| compound | space group | case | method | remark | result | observed |
|---|---|---|---|---|---|---|
| In<sub>7</sub>Pb<sub>2</sub> | P-31m, #162 | - | OFR2 | - | DOS near E<sub>F</sub> (about ±0.4 eV) 0.455 states/eV per atom | - |
| RbGaH<sub>4</sub> | F-43m, #216 | under biaxial strain of -0.5% in the (111) plane | DFT-PBEsol | - | static dielectric constant κ 5.7 | - |
| HfMoN<sub>2</sub> | Pnnm, #58 | - | DFT-PBEsol | - | E<sub>form</sub> -1.07 eV atom⁻¹ | - |
| Zr<sub>4</sub>NiSn | I422, #97 | - | r2SCAN+rVV10 | - | E<sub>form</sub> -0.34 eV atom⁻¹ | - |
| Li<sub>3</sub>Cu | Pmm2, #25 | - | DFT (LDA) | - | E<sub>form</sub> 0.04 eV atom⁻¹ | - |
| Ba2MgCd3Ge4 | C222 | - | HISS | - | DOS near E<sub>F</sub> (about ±0.4 eV) 0.204 states/eV per atom; enthalpy of mixing ΔH<sub>mix</sub> from the I4/mmm end members BaMg<sub>2</sub>Ge<sub>2</sub> and BaCd<sub>2</sub>Ge<sub>2</sub> -6.829 meV/atom | - |
| SrZnInCdGa | C2, #5 | - | DFT (LDA) | doubtful: it includes the strain energy of another functional's geometry | enthalpy of mixing ΔH<sub>mix</sub> from the Imm2 end members SrZnInGa<sub>2</sub> and SrZnInCd<sub>2</sub> 24.76 meV/atom | - |
| Nb2Ta3V | R-3m | - | r2SCAN+D3(BJ)-ATM | - | mean atomic volume 17.7 A^3/atom | - |
| SrMg<sub>2</sub>P<sub>2</sub>O<sub>8</sub> | R-3, #148 | - | DFT-HSE06 | - | theoretical band gap 7.43 eV | - |
| spinel MgIn<sub>2</sub>Se<sub>4</sub> | - | - | SCAN | doubtful: it includes the strain energy of another functional's geometry | E<sub>form</sub> -0.85 eV atom⁻¹ | - |
| Sn<sub>3</sub>GeSi<sub>2</sub> | P-1, #2 | - | DFT-r2SCAN | - | crystal density 4.894 g/cm^3; mean nearest-neighbour distance 2.513 Å; a-axis lattice constant 7.383 Å; b lattice parameter 7.389 Å; c-axis length 7.391 Å; average distance d<sub>avg</sub> from Ge to the 4 nearest atoms 2.576 Å | - |
| TaMo<sub>5</sub> | Cmmm, #65 | under an applied pressure of 5 GPa | HSEsol | - | theoretical band gap 0.00 eV | - |
| CoPd<sub>5</sub> | P-62m, #189 | - | r2SCAN+rVV10 | - | magnetic moment per atom 0.65 μB/atom | - |
| PtNi | R-3m, #166 | under biaxial strain of -0.5% in the (11-20) plane | DFT-r2SCAN | - | c-axis length 12.65 Å; crystal density 15.85 g/cm^3; mean nearest-neighbour distance 2.618 Å; smallest first-neighbour distance of nickel 2.618 Å; maximum distance from Ni to its first-shell neighbors 2.711 Å; (11-20) out-of-plane strain 0.399 % | - |
| HfTi2Cr | Immm | - | LAK | - | DOS near E<sub>F</sub> (about ±0.2 eV) 1.028 states/eV per atom; mean carrier speed at the Fermi energy 2.783 10⁵ m/s | - |
| Ga<sub>2</sub>AlN<sub>3</sub> | I-4m2, #119 | +1.6% strain applied along the [110] axis | DFT-PBEsol | - | mean atomic volume 11.1 A^3/atom | - |
| Ag<sub>3</sub>VTe<sub>4</sub> | P-43m, #215 | under biaxial strain of -1% in the (110) plane | DFT-HSE06 | - | crystal density 5.420 g/cm^3; mean nearest-neighbour distance 2.635 Å; smallest first-neighbour distance of silver 2.731 Å; maximum distance from Ag to its first-shell neighbors 2.740 Å; (110) out-of-plane strain 0.957 % | - |
| Y<sub>2</sub>MnNi<sub>3</sub>Ge<sub>4</sub> | C222, #21 | - | DFT-PBEsol | - | DOS near E<sub>F</sub> (about ±0.4 eV) 0.655 states/eV per atom; Hill-averaged shear modulus G<sub>H</sub> 67.03 GPa; E<sub>Hill</sub> 172.5 GPa; Γ-point frequency of the computational cell's topmost phonon branch 328.1 cm^-1; enthalpy of mixing ΔH<sub>mix</sub> from the I4/mmm end members YMn<sub>2</sub>Ge<sub>2</sub> and YNi<sub>2</sub>Ge<sub>2</sub> 17.96 meV/atom; isotropic Poisson ratio (VRH) 0.287 | - |
| CaPtAuIn | R3m | - | DFT-PBEsol | without LO-TO splitting | maximum zone-center phonon frequency (no LO-TO splitting) 225 cm^-1 | - |
| KAg<sub>3</sub>ZrSe<sub>4</sub> | P-43m, #215 | -0.8% strain applied along the [110] axis | DFT-HSE06 | - | theoretical band gap 2.09 eV | - |
| La<sub>2</sub>NiPd<sub>3</sub>As<sub>4</sub> | C222, #21 | - | HISS+SOC | - | DOS near E<sub>F</sub> (about ±0.4 eV) 0.237 states/eV per atom; enthalpy of mixing ΔH<sub>mix</sub> from the I4/mmm end members LaNi<sub>2</sub>As<sub>2</sub> and LaPd<sub>2</sub>As<sub>2</sub> 14.62 meV/atom | - |
| ordered Ta<sub>2.5</sub>Nb<sub>0.5</sub>N<sub>5</sub> | Amm2, #38 | - | DFT-r2SCAN | - | E<sub>form</sub> -1.24 eV atom⁻¹ | - |
| GeI<sub>2</sub> | R-3m, #166 | - | GW (G0W0@PBE) | - | theoretical band gap 2.75 eV | GeI2 (P-3m1): band gap = 2.59 eV (optical measurement) |
| ordered HgSe<sub>0.5</sub>Te<sub>0.5</sub> | R3m, #160 | under biaxial strain of +4.5% in the (11-20) plane | DFT-r2SCAN | - | mean atomic volume 34.1 A^3/atom | - |